NiAgZn4 (space group C2/m) by r²SCAN => permittivity at 633 nm (ε1) -4.6, permittivity at 633 nm (ε2) 17
C2HAg2ClN2S2 (space group P21/c) by r2SCAN+rVV10 => field gradient Vzz (H) 2.65 ×10²¹ V/m², field gradient's asymmetry (H) 0.09, quadrupole coupling size (H) 0.183 MHz, highest NQR line (H) 0.142 MHz, field gradient Vzz (Cl) -2.63 ×10²¹ V/m², field gradient's asymmetry (Cl) 0.29
Cs4La3CeTe8 (space group R-3m) by r2SCAN+rVV10 => electrons per atom (filled shells, Ce 4f) 1.2, band centre from the valence band top (filled shells, Ce 4f) -0.15 eV, electrons per atom (filled shells, Te 5s) 1.7, band centre from the valence band top (filled shells, Te 5s) -10.46 eV, electrons per atom (filled shells, Te 5p) 4.8, band centre from the valence band top (filled shells, Te 5p) -1.92 eV
C6H15N3OP2 (space group P-3) by r2SCAN+rVV10 => distance to the next valence band 0.00 eV
Ag14ZnSn (space group Amm2) by r²SCAN => field gradient Vzz (Zn) -0.89 ×10²¹ V/m², field gradient's asymmetry (Zn) 0.43, quadrupole coupling size (Zn) 2.63 MHz, highest NQR line (Zn) 0.763 MHz
TiAs2-type hafnium diantimonide by r²SCAN => volume 24.3 Å³ per atom [experimental value: volume 24.00 Å³/atom (diffraction)]
Cs3GeF7 (space group P4/mbm) by HSE06 => calculated least direct gap 6.92 eV, calculated band gap with spin-orbit coupling 6.92 eV
Ba2CmWO6 (space group C2/m) by HSE06 => calculated least direct gap 0.80 eV